{"formula": "CaMgSi", "sg": "No. 62", "xc": "optB88-vdW", "longitudinal sound speed [km s⁻¹]": 6.90, "v_T [km s⁻¹]": 4.29, "θ_D [K]": 497}
{"formula": "LuMnO3", "sg": "P63cm", "xc": "DFT-r2SCAN", "cell volume per atom [A^3/atom]": 11.9, "measured": "volume 11.96 Å³/atom (293 K, diffraction)"}
{"formula": "wurtzite CdSe", "xc": "AM05", "bulk elastic modulus [GPa]": 49, "measured": "bulk modulus 55 GPa"}
{"formula": "2H-MoSe2", "sg": "No. 194", "xc": "HSEsol", "electronic dielectric constant": 11.9, "measured": "electronic permittivity 17.1 (2H, in the basal plane, infrared reflectivity)"}